niobium(IV) sulfide [P3̄m1, No. 164] (cell parameters taken from PtS₂) was studied in vdW-DF-cx, where its K0 equals 104 GPa. In experiments on unstrained NbS2 (phase not stated), the bulk modulus is 57 GPa.

Within PET-OMat-S (machine-learned potential), TiSiC₂ [P3m1, No. 156] is found to have a K0 of 174 GPa.

gold was studied in rev-vdW-DF2, where its K0 equals 157 GPa. As measured, it has a bulk modulus of 167 GPa (fcc, ultrasonic).

Within PET-OMat-S (machine-learned potential), K₄CuAs₂ [R3̄m, No. 166] is found to have a K0 of 15 GPa.

Within SevenNet-0 (machine-learned potential), Li₂NbOsO₆ [R3, No. 146] is found to have a K0 of 115 GPa.

TaCrN2 [P-6] was studied in MACE-MPA-0 (machine-learned potential), where its K0 equals 243 GPa.

Within PBEsol, B20 cobalt monosilicide [P2₁3, No. 198] (cell parameters taken from CoGe) is found to have a K0 of 109 GPa. Experiment gives unstrained CoSi (P213) a bulk modulus of 207 GPa.

AuZnH₂ [P4/mmm, No. 123] was studied in PET-OMAD-S (machine-learned potential) (remark: doubtful: it relaxed to a cell whose proportions differ from the given one's by over 8%), where its K0 equals 56 GPa.

Within PET-OMat-S (machine-learned potential), Ga2InAs2Sb [Cm] is found to have a K0 of 50 GPa.

Within SevenNet-l3i5 (machine-learned potential), KB₃C₅ [Amm2, No. 38] is found to have a K0 of 86 GPa.

Na2As2SnS6 [P-3] was studied in SevenNet-0 (machine-learned potential), where its K0 equals 21 GPa.

Ca₂HfTeO₆ [C2/m, No. 12] was studied in SevenNet-l3i5 (machine-learned potential), where its K0 equals 139 GPa.

In₂GeHfO₇ [Cm, No. 8] was studied in MACE-MPA-0+D3(BJ) (machine-learned potential), where its K0 equals 109 GPa.

Within MACE-MPA-0 (machine-learned potential), Sr₂ZrRuO₆ [C2/m, No. 12] is found to have a K0 of 154 GPa.

Within LDA, elemental sulfur [P3₁21, No. 152] (remark: doubtful: it relaxed to a cell whose proportions differ from the given one's by over 8%) is found to have a K0 of 26 GPa. Measurements on S (Fddd) find a bulk modulus of 7.61 GPa (298 K).

Within MACE-MPA-0 (machine-learned potential), PtCoGeSi [P2₁/m, No. 11] is found to have a K0 of 170 GPa.